Simulation summary

PET-OMAD-S (machine-learned potential) run on trigonal CaZn2As2 [P-3m1, #164] finished: average volume per atom = 20.4 Å³/atom; vs experiment: volume = 21.03 Å³/atom (diffraction)